Simulation summary

CuITe2 (P2_1/c) | PET-OMAD-S+D3(BJ) (machine-learned potential) (remark: doubtful: it relaxed to a cell whose proportions differ from the given one's by over 8%) | volume: 26 Å³/atom; vs experiment: volume = 30.99 Å³/atom (diffraction)
CaRuO2Se (P4/mmm) | PET-OMat-S (machine-learned potential) | volume: 16 Å³/atom
HfSe2 (P2_1/c) | PET-MAD-S 1.6 (machine-learned potential) | volume: 24 Å³/atom
Mo2Ru3 (R-3m), -1% biaxial strain in the (10-10) plane | SevenNet-0 (machine-learned potential) | volume: 15 Å³/atom
Nb2CSi (R-3m), at 10 GPa | PET-MAD-S 1.6 (machine-learned potential) | volume: 13 Å³/atom
Cr3MnSi4 (R3), +1.6% biaxial strain in the (0001) plane | DFT (LDA) | volume: 12 Å³/atom
AlIn2N7Sc4 (R3m), +1.5% uniaxial strain along [0001] | DFT (PBE) | volume: 12 Å³/atom
Cu2Na2O6Te (C2/m), +1% uniaxial strain along [001] | DFT (PBEsol) | volume: 12 Å³/atom; vs experiment: unstrained Cu2Na2O6Te (C2/m): volume = 12.23 Å³/atom (200 K, diffraction)
W3Ge2Si4 (C2/m) | DFT (PBEsol) | volume: 14 Å³/atom
AlO4ScZn (R3m), -1.5% biaxial strain in the (0001) plane | rigid-ion Morse (force field) | volume: 10 Å³/atom
O7Pb3Sn2 (I4/mmm), at 15 GPa | SevenNet-l3i5 (machine-learned potential) | volume: 14 Å³/atom
AlAsInP (P3m1) | PET-MAD-S 1.6 (machine-learned potential) | volume: 24 Å³/atom
Cr2MnO4 (F-43m), +1% biaxial strain in the (001) plane | DFT (PBEsol) | volume: 11 Å³/atom; vs experiment: unstrained Cr2MnO4 (Fd-3m): volume = 10.72 Å³/atom (diffraction)
GeSiSn2 (R3m) | LAK | volume: 30 Å³/atom
WC-type NV | DFT (PBE) | volume: 9 Å³/atom; vs experiment: NV (Fm-3m): volume = 8.77 Å³/atom (diffraction)
Cu2InO4Sc (C2/m), +1.5% uniaxial strain along [001] | DFT (r2SCAN) | volume: 13 Å³/atom
GePb (F-43m), +1.6% uniaxial strain along [111] | DFT (LDA) | volume: 31 Å³/atom
Li2AuGe (F-43m), at 1.5 GPa | DFT (r2SCAN) | volume: 14 Å³/atom; vs experiment: Li2AuGe (F-43m) at ambient pressure: volume = 14.68 Å³/atom (diffraction)
CsMo2O8V (P-3m1) | PBE+U | volume: 19 Å³/atom; vs experiment: volume = 18.45 Å³/atom (diffraction)
GeHfO8Si2 (P3) | DFT (r2SCAN) | volume: 19 Å³/atom
GeNi2Si3Ti2 (Pm) | DFT (PBE) | volume: 14 Å³/atom
Si7Sn (I-42m) | GFN1-xTB (tight binding) | volume: 23 Å³/atom
AsCaIMg (Pmm2), +2% biaxial strain in the (001) plane | DFT (PBEsol) | volume: 36 Å³/atom
CGe3 (P3m1) | GFN1-xTB (tight binding) | volume: 18 Å³/atom
AuITe (P2_1/c), -1.5% biaxial strain in the (010) plane | PBE+D3(BJ) | volume: 31 Å³/atom; vs experiment: unstrained AuITe (P21/c): volume = 32.36 Å³/atom (diffraction)
HfO6Sr2Ti (Fm-3m) | SevenNet-0 (machine-learned potential) | volume: 13 Å³/atom
C2SiTi (R3m), -1% uniaxial strain along [0001] | DFT (PBE) | volume: 12 Å³/atom
NaLaSn2O6 (P4/mmm), at 9 GPa | DFT (PBE) (remark: doubtful) | volume: 13 Å³/atom
WMo3S8 (Pmm2) | GFN1-xTB (tight binding) (remark: doubtful: it relaxed to a cell whose proportions differ from the given one's by over 8%) | volume: 18 Å³/atom
Al3As5In3P (P3m1) | PET-OMat-S+D3(BJ) (machine-learned potential) | volume: 25 Å³/atom
CSi3 (P-4m2) | DFT (PBEsol) | volume: 15 Å³/atom
4H-CGe (P6_3mc), started as P63mc (form 1) | GFN1-xTB (tight binding) | volume: 12 Å³/atom